[PET-MAD-S 1.6 (machine-learned potential)] Ag3Ga2 (R-3): volume = 18 Å³/atom
[DFT (r2SCAN)] BaMgAl2Si (Imm2): formation energy per atom = -0.3 eV per atom
[DFT (r2SCAN)] Cd1 Hg2 Te3 (I-4m2): volume = 35 Å³/atom
[hybrid DFT (HSE06)] Ag3 Ge1 Mg4 (R-3m) (remark: doubtful: it includes the strain energy of another functional's geometry): formation energy per atom = -0.2 eV per atom
[PBEsol+DMFT] Pb1 Pd1 Ti1 (F-43m): maximum long-time d-shell magnetic moment in the paramagnetic phase = 0.045 μB, largest equal-time local magnetic moment of any d shell = 1.650 μB
[DFT-LDA] MoVSeTe3 (C2/m), sheet, 3 layers (remark: doubtful): WF = 5.4 eV
[DFT (PBEsol)] Ta2 Ti2 Zn1(010) slab (Fmmm), slab thickness = 8.7 Å: WF = 4.5 eV
[DFT (r2SCAN)] As7 Ga4 In4 Sb1 (Pm), lead incorporated on the indium sublattice (site 4 of 4), substituted fraction x = 1/8: substitution energy = 1.4 eV
[r2SCAN+rVV10] Fe1 Ni5 (Amm2), gold incorporated on the iron sublattice, substituted fraction x = 1/6: N(E) within ~0.4 eV of EF = 1.054 states/eV per atom, spin polarisation near the Fermi level = -71.67 %, total spin moment ms of the cell = 35.37 μB, maximum local spin moment = 3.061 μB
[HSEsol] Ni3 Pt5 Si4 (I-42m): volume = 14 Å³/atom
[mBEEF] TiNbW2Al12 (Pmmm), neutral Nb-on-W antisite, 32-atom cell: N(E) within ~0.4 eV of EF = 0.255 states/eV per atom
[DFT-LDA] Au1 Ca1 Sn1 Y1(110) slab (F-43m), slab thickness = 7.8 Å (remark: doubtful: it includes the strain energy of another functional's geometry): surface energy = 0.9 J/m2
[DFT (r2SCAN)] Au1 Mg4 Pd1 Pt2(10-10) slab (R-3m), slab thickness = 6.5 Å: surface energy = 1.3 J/m2
[TASK] CaAg2Si2 (I4/mmm), neutral O interstitial, 25-atom cell: N(E) within ~0.4 eV of EF = 0.264 states/eV per atom
[HSE06+D3(BJ)] Pt1 Se4 Zr1 (C2/m), neutral interstitial platinum, vs. pure elements, 36 atoms/cell (remark: doubtful: it includes the strain energy of another functional's geometry): formation enthalpy = 0.7 eV
[DFT (r2SCAN)] Au1 Pt1 Ti1(110) slab (I4mm), slab thickness = 7.1 Å: N(E) within ~0.2 eV of EF = 0.662 states/eV per atom
[hybrid DFT (HSE06)] H3 Li3 N2 (Pm), neutral interstitial nitrogen, periodic cell with 32 atoms: theoretical largest Eg near the Fermi energy = 2.494 eV, theoretical ε(lowest unoccupied) − ε(highest occupied) = 2.494 eV, total spin moment ms of the cell = 1 μB, maximum local spin moment = 0.373 μB
[mBEEF] Y2NiZn (P4/mmm) (remark: doubtful: it includes the strain energy of another functional's geometry): formation energy per atom = -0.4 eV per atom
[HSEsol] Ti8Si2C3N (Cm): N(E) within ~0.4 eV of EF = 0.313 states/eV per atom, enthalpy of mixing ΔH_mix from the Cmcm end members Ti4SiN2 and Ti4SiC2 = -8.061 meV/atom
[N12] Al1 Ca1 Cu2(10-10) slab (P63/mmc), slab thickness = 10.9 Å (remark: doubtful: it includes the strain energy of another functional's geometry): surface energy = 1.3 J/m2
[DFT (PBEsol)] Mn1 Pd1 S2(11-20) slab (R-3m), slab thickness = 9.3 Å: WF = 5.2 eV
[r2SCAN+SOC] Ag2 Ba1 Sn2 (I4/mmm): volume = 27 Å³/atom; vs experiment: volume = 26.26 Å³/atom (diffraction)
[hybrid DFT (HSE06)] N5 Ti3 Zr2 (Immm), neutral titanium-on-zirconium antisite, vs. pure elements, 50 atoms/cell (remark: doubtful: it includes the strain energy of another functional's geometry): formation enthalpy = 0.0 eV
[DFT (r2SCAN)] Mg7 Sb1 (P-6m2), neutral magnesium-on-antimony antisite, supercell of 48 atoms, under magnesium-rich conditions (remark: doubtful): formation enthalpy = 0.2 eV
[hybrid DFT (HSE06)] Co3 Pt5(110) slab (P4/mmm), slab thickness = 5.7 Å (remark: doubtful: the cells may be in different spin or electronic states, so their differences needn't come from the stated change): net spin moment = 1.1 μB per atom
[DFT (PBEsol)] SrMnSb2 (P4/nmm), (100) surface, 4.4 Å film (remark: not the ground state): mean NN distance = 2.822 angstrom, slab thickness between the outermost nuclei = 3.764 angstrom, minimum distance between any two atoms = 2.579 angstrom
[PBEsol+D3] Cs1 F1 H1 (C2/m), oxygen incorporated on the fluorine sublattice, substituted fraction x = 1/8 (remark: doubtful: it includes the strain energy of another functional's geometry): substitution energy = 4.0 eV
[DFT (PBEsol)] Cu2 Pd2 Sn1 (C2/m): K0 = 158 GPa
[PET-OMat-S (machine-learned potential)] Co3Zn (P-6m2), (11-20) surface, 7.5 Å film: surface energy = 2.0 J/m2
[DFT (r2SCAN)] Ca6 Co1 Mn2 Ni1 O12 (R32) (remark: not the ground state): theoretical band gap = 0.0 eV
[GAM] CuAu-ordered CuInS2 (P-4m2): theoretical largest Eg near the Fermi energy = 0.464 eV, theoretical ε(lowest unoccupied) − ε(highest occupied) = 0.464 eV; vs experiment: CuInS2 (chalcopyrite, I-42d): band gap = 1.55 eV
[HISS+SOC] F5 K1 Rb4(100) slab (I4/mmm), slab thickness = 3.9 Å (remark: doubtful: it includes the strain energy of another functional's geometry): surface energy = 0.3 J/m2